Compound & Space group & Case & Functional & Remark & Result & measured \\
\hline
AlZr$_{2}$C MAX phase & - & (11-20) surface, t$_{film}$ = 6.6 Å & r²SCAN & - & work function 2.96 eV & - \\
lanthanum lutetium oxide LaLuO$_{3}$ & P2$_{1}$/m, #11 & - & GGA-PBE & - & E$_{form}$ -3.43 eV per atom & - \\
gallium aluminum oxide GaAlO$_{3}$ & R3c, #161 & (11-20) surface, t$_{film}$ = 4.9 Å & GGA-PBE & - & computed E$_{g}$ (direct) 2.041 eV & GaAlO3 (alloy, R-3c): band gap = 6.45 eV (film, XPS energy-loss onset) \\
WNbS$_{2}$Te$_{2}$ & Cm, #8 & isolated sheet, 2L & r2SCAN+D3(BJ) & - & D(E) averaged from about 0.2 eV below to about 0.2 eV above E$_{F}$ 0.576 states/eV per atom & - \\
MoP & P3m1 & S substituting for P, 1 in 18 & GGA-PBE & - & D(E) averaged from about 0.4 eV below to about 0.4 eV above E$_{F}$ 0.394 states/eV per atom & - \\
InAlO3 & R3c & - & HSE06@PBE & - & computed E$_{gap}$ 4.03 eV & - \\
ordered WS$_{1.5}$Se$_{0.5}$ & Pmc2$_{1}$, #26 & isolated sheet, 2L & HSEsol & doubtful & E$_{vac}$ − E$_{VBM}$ 6.01 eV & - \\
Ga3AlN3As & P3m1 & C substituting for N (site 1 of 6), 5.56% C & GGA-PBEsol & - & cell parameter a 3.329 Å; c 22.66 Å; mean distance between the dopant and its 4 nearest neighbours 1.971 Å; ΔV/V (per-atom volumes) -0.063 % & - \\
ordered W$_{0.75}$Mo$_{0.25}$Si$_{2}$ & Cmmm, #65 & (010) surface, t$_{film}$ = 7.8 Å & GGA-PBEsol & - & D(E) averaged from about 0.2 eV below to about 0.2 eV above E$_{F}$ 0.658 states/eV per atom & - \\
AlVRe2 & F-43m & - & DFT-LDA & - & D(E) averaged from about 0.4 eV below to about 0.4 eV above E$_{F}$ 0.899 states/eV per atom; excess enthalpy over a mechanical mixture of Fm-3m AlRe$_{3}$ and Fm-3m AlV$_{3}$ -99.92 meV per atom & - \\
ordered Si$_{0.5}$Ge$_{0.5}$ & P3m1, #156 & - & PBE+rVV10L & doubtful: it includes the strain energy of another functional's geometry & E$_{form}$ 0.03 eV per atom & - \\
ordered Ge$_{2}$Sn$_{0.5}$Si$_{0.5}$N$_{4}$ & R3m, #160 & - & PET-MAD-S 1.6 (machine-learned potential) & - & elastic constant C$_{44}$ 154.6 GPa; highest Γ-point phonon frequency of the simulation cell 849.2 cm⁻¹; excess enthalpy over a mechanical mixture of R3m Ge$_{2}$SiN$_{4}$ and R3m Ge$_{2}$SnN$_{4}$ 49.84 meV per atom & - \\
ordered AlP$_{0.5}$As$_{0.5}$ & R3m, #160 & (11-20) surface, t$_{film}$ = 13.8 Å & PW91 & - & computed E$_{g}$ (direct) 1.269 eV & - \\
intermetallic TiAu$_{4}$ & I4/m, #87 & (110) surface, t$_{film}$ = 13.7 Å & r2SCAN+rVV10 & doubtful: it includes the strain energy of another functional's geometry & surface energy σ 1.59 J m⁻² & - \\
B1 CaTe & - & - & GGA-PBEsol & - & cell parameter a 6.298 Å; density ρ 4.459 g/cm³; mean nearest-neighbour distance 3.149 Å; minimum distance between any two atoms 3.149 Å & a = 6.345 Å (rocksalt), density = 4.33 g/cm³ (B1) \\
ordered In$_{0.5}$Ga$_{0.5}$Se & R3m, #160 & - & DFT-LDA & doubtful: the gap is so narrow that the bands may be inverted & orientationally averaged effective hole mass (harmonic average) 0.092 m₀ & - \\
L12 Au$_{3}$Ag & - & palladium incorporated on the silver sublattice, on 1 of 8 sublattice sites & DFT-LDA & doubtful: it includes the strain energy of another functional's geometry & substitution energy E$_{sub}$ -0.04 eV & - \\
barium strontium titanium oxide BaSr$_{2}$Ti$_{3}$O$_{9}$ & P-3m1, #164 & - & HSE & - & computed E$_{gap}$ 3.22 eV & - \\
zirconium molybdenum nitride ZrMoN$_{2}$ & P-6m2, #187 & (11-20) surface, t$_{film}$ = 3.7 Å & SevenNet-0 (machine-learned potential) & - & surface energy σ 0.96 J m⁻² & - \\
ZrHf$_{2}$Se$_{5}$Te & - & isolated sheet & GGA-PBE & doubtful & work function 4.93 eV & - \\
intermetallic NbW & Cmmm, #65 & (100) surface, t$_{film}$ = 9.6 Å & PW91 & - & computed E$_{gap}$ 0.00 eV & - \\
Na$_{3}$AsS$_{4}$ & P-42$_{1}$c, #114 & (001) surface, t$_{film}$ = 10.8 Å & GGA-PBEsol & doubtful: it includes the strain energy of another functional's geometry & surface energy σ 0.32 J m⁻² & - \\
NaSbTe$_{2}$ & R-3m, #166 & (11-20) surface, t$_{film}$ = 4.4 Å & PET-OMat-S+D3(BJ) (machine-learned potential) & - & surface energy σ 0.36 J m⁻² & - \\
Ba₂LaRuO₆ & #148 & - & optB88-vdW & - & largest atomic spin magnetic moment 1.883 μ_B & Ba2LaRuO6 (P-1): ordered moment = 1.96 μB (powder, for Ru, neutron diffraction) \\
Sr$_{2}$OI$_{2}$ & Ibam, #72 & - & HSE06@PBE & - & computed E$_{gap}$ 4.40 eV & - \\
Ru$_{8}$Ge$_{2}$BP & I4mm, #107 & - & r²SCAN & doubtful: the cell and its end members may not have kept one structure & excess enthalpy over a mechanical mixture of P4mm Ru$_{4}$GeP and P4mm Ru$_{4}$GeB 5.779 meV per atom & - \\
AlB3N3P & Cm & (010) surface, 4.2 Å film & HSE06@PBE & - & EA 4.34 eV & - \\
Pt3NiSi4 & Pm & Al substituting for Si (next to 2 Ni and 4 Pt), 1 in 16 & GGA-PBEsol & - & D(E) averaged from about 0.4 eV below to about 0.4 eV above E$_{F}$ 0.270 states/eV per atom & - \\
sodium iron fluoride NaFeF$_{3}$ & Cmcm, #63 & - & PET-OMat-S (machine-learned potential) & - & mean atomic volume 12.4 Å³/atom & volume = 11.95 Å³/atom (300 K, diffraction) \\
H4Pb2CuO4Cl2 & P4mm & - & PBE+U & - & largest atomic spin magnetic moment 0.713 μ_B & - \\
titanium platinum aluminum phosphide Ti$_{2}$Pt$_{2}$AlP & R3m, #160 & gold incorporated on the platinum sublattice (next to 1 Al, 3 P and 4 Ti), on 1 of 8 sublattice sites & GGA-PBE & - & computed largest gap near E$_{F}$ 0.687 eV; computed energy of the lowest unoccupied state relative to the highest occupied state 0.000 eV & - \\
NiPdGeSi & Pmn2$_{1}$, #31 & - & GGA-PBEsol & - & mean atomic volume 13.9 Å³/atom & - \\